First-principles data

Crystal; Case; Functional; Remark; Ionization energy [eV]; measured
SiS2; slab model of the (110) surface, about 14 Å thick, with O for the outermost S; PBE; -; 7.52; -
rhombohedral WS2; 2D slab, 2 layers; PBE; doubtful; 5.21; WS2 (R3m): ionisation energy 5.74 eV (film, 1 layer)